DFT results

ScAlB2N4 in P3m1
functional: DFT (LDA)
hole effective mass m$_h$* harmonically averaged over directions: 0.750 mₑ
highest zone-center phonon frequency of the computed cell: 1162 1/cm

Bi2Te3 in R-3m, sheet, 2 layers
functional: GLLB-SC
theoretical electronic band gap: 1.01 eV
experiment: Bi2Te3 (rhombohedral tetradymite, R-3m): band gap = 0.14 eV (film, 10 layers, 300 K, ARPES)

HfZrGeTiO$_8$ in I$\bar{4}$, tetragonal
functional: DFT-PBEsol
cell volume per atom: 10.4 Å³/atom

Pd3P2S8 in P-3m1, sheet, 1 layer
functional: HSE06@PBE
theoretical min. direct gap: 2.966 eV